Calculated properties

Formula & Space group & System & observed & Functional & Volume [Å³ per atom] \\
\hline
rock-salt YN & Fm-3m & - & volume = 14.65 Å³/atom (diffraction) & revTPSS & 15 \\
Hf2CoSb & P21/m, No. 11 & - & - & r2SCAN & 19 \\
Sn3Te & P4/mmm, No. 123 & - & - & rMS-RPBEl & 30 \\
WRu3Al2 & Cmmm & - & - & r2SCAN & 14 \\
Cu2InAlS2Se2 & P1 & - & - & PET-MAD-S 1.6 (machine-learned potential) & 21 \\
Mn2CoNiSi2 & Pmc21, No. 26 & (1+1) SL & - & PET-OMat-S (machine-learned potential) & 12 \\
SiGe & P21 & 2 + 2 superlattice & - & r2SCAN & 20 \\
hcp tin & P63/mmc, No. 194 & - & Sn (I41/amd): volume = 27.06 Å³/atom (298 K, diffraction) & r2SCAN & 27 \\